DFT results

formula; symmetry; case; method; remark; result; measured
HfTiN2 (hafnium titanium nitride); Pmmn; -; PET-OMAD-S (machine-learned potential); -; E_form -1.93 eV/atom; -
Ti-Ga compound TiGa3; Pm-3m; (111) facet, 4.5 Å thick film; WC; doubtful: it includes the strain energy of another functional's geometry; surface energy γ 1.05 J m⁻²; -
Ca4Al6O13; I-43m; -; DFT (r2SCAN); -; computed energy gap 4.47 eV; -
Ag-Al compound AgAl; R-3m; (11-20) facet, 7.4 Å thick film; EAM (force field); -; surface energy γ 1.13 J m⁻²; -
Ta-V-Mo compound TaV4Mo; F-43m; neutral Mo-on-Ta antisite, 24-site supercell, all Δμ = 0 relative to the elemental phases; DFT (PBEsol); -; formation energy 0.53 eV; -
B2AlAsSb2; P3m1; Se on the Sb site (4-fold site), substitution level 1/8; PBE+D3; doubtful: it includes the strain energy of another functional's geometry; substitution energy E_sub 0.94 eV; -
LaNbO4; I41/a; -; DFT (PBE); -; E_form -3.20 eV/atom; -
SnGeO4; Pmn21; (100) facet, 9.3 Å thick film; DFT (PBE); -; valence band maximum below the vacuum level 6.68 eV; -
PbS; P63mc; (11-20) surface, 8.2 Å film; DFT (PBE); -; valence band maximum below the vacuum level 4.60 eV; PbS (Fm-3m): ionisation energy 5 eV (photoemission threshold)
GaSe (gallium selenide); -; I on the Se site in a sheet, substitution level 1/18; DFT (PBEsol); doubtful; workfunction 3.88 eV; -
OsSbS; P21/c; (001) facet, 11.6 Å thick film; DFT (PBEsol); -; surface energy γ 1.41 J m⁻²; -
Ga3PAs2; I-4m2; (100) surface, 4.0 Å film; PBEsol+D3; -; surface energy γ 0.76 J m⁻²; -
ScNbAl2Sb2; Pm; -; DFT (PBEsol); -; electronic density of states near the Fermi level (within about 0.4 eV) 0.416 states/eV per atom; -
IrNiGe2; Pmn21; -; DFT (PBE); -; "unit-cell parameter a 3.626 Å; length of lattice vector b 5.387 Å; c lattice constant 6.132 Å; volumetric mass density 10.98 g/cc; mean nearest-neighbor separation 2.428 Å; separation of the closest pair of atoms 2.427 Å"; -
Al3In2P2As3; Cm; -; DFT (PBE); -; "volumetric mass density 4.039 g/cc; mean nearest-neighbor separation 2.452 Å; unit-cell parameter a 13.62 Å; length of lattice vector b 4.109 Å; c lattice constant 10.09 Å; lattice parameter β (conventional cell) 119.6 degrees"; -
HfZrTaSe6 (hafnium zirconium tantalum selenide); -; I on the Se site (next to 2 Ta and 1 Zr) in a sheet, substitution level 1/18; PW91; -; electronic density of states near the Fermi level (within about 0.4 eV) 0.296 states/eV per atom; -
AlGa2AsSb2; Imm2; (010) facet, 8.5 Å thick film; LAK; -; valence band maximum below the vacuum level 4.84 eV; -
CsKTl2O2; P-1; -; DFT (PBEsol); -; V/N 25.7 Å³/atom; -
Ru-Rh compound RuRh; C2/m; (001) facet, 18.5 Å thick film; DFT (PBEsol); -; electronic density of states near the Fermi level (within about 0.2 eV) 1.326 states/eV per atom; -
MgZn3O4; Cm; (010) surface, 8.2 Å film; DFT (PBE); -; "mean nearest-neighbor separation 1.944 Å; z_max − z_min of the slab's atomic positions 6.625 Å; separation of the closest pair of atoms 1.883 Å"; -
Bi3TeSe2; P3m1; neutral Se-on-Bi antisite (site 6 of 6), 36-site supercell, all Δμ = 0 relative to the elemental phases; DFT (LDA); -; formation energy 1.83 eV; -
Hf2NP; R-3m; -; DFT (PBE); -; electronic density of states near the Fermi level (within about 0.4 eV) 0.256 states/eV per atom; -
Ga2TeSe; P3m1; sheet, 3 layers; revPBE+D3(BJ); doubtful; electron affinity (EA) 4.00 eV; -
Mn-Sn compound Mn3Sn; P63/mmc; -; DFT (PBE); -; maximum spin magnetic moment on a single atom 1.690 μB; ordered moment 3 μB (hexagonal, AB-stacked breathing kagome, for Mn, neutron diffraction)
MgZnO2 (magnesium zinc oxide); R-3m; -; DFT (PBE); -; "unit-cell parameter a 3.039 Å; c lattice constant 14.80 Å"; -
Sn2AsBr; Pmn21; sheet, 2 layers; HSE03; -; computed lowest direct band-gap energy E_dir 1.187 eV; -
Na5ReO6 (sodium rhenium oxide); C2/m; Mg on the Na site (site 1 of 3), Mg doping level: 20%; DFT (LDA); doubtful: a missing or small moment may come from starting with too little spin, or none; "net spin magnetization integrated over the cell 0.000 μB; maximum spin magnetic moment on a single atom 0.000 μB"; -
MoTiN2O2; C2/m; -; optB88-vdW; doubtful: it includes the strain energy of another functional's geometry; E_form -1.86 eV/atom; -
WSSe; P3m1; two-dimensional crystal, N = 2 layers; r²SCAN+D3(BJ); -; valence band maximum below the vacuum level 4.72 eV; -
In3GaS6 (indium gallium sulfide); R3; -; hybrid DFT (HSE06); -; "computed widest gap in the density of states around EF 1.496 eV; computed highest occupied to lowest unoccupied eigenvalue gap 1.496 eV"; -
BaMnGe (barium manganese germanide); P4/nmm; Ca on the Ba site, Ca doping level: 25%; DFT (LDA); -; "electronic density of states near the Fermi level (within about 0.4 eV) 0.841 states/eV per atom; spin polarization ratio near the Fermi energy -21.10 %; net spin magnetization integrated over the cell 7.715 μB; maximum spin magnetic moment on a single atom 2.019 μB"; -
GaLiSSe; Pmn21; -; PET-OMat-S (machine-learned potential); doubtful: the cell is unstable against strain in DFT; "Voigt–Reuss–Hill shear modulus 16.21 GPa; VRH Young's modulus 42.12 GPa"; -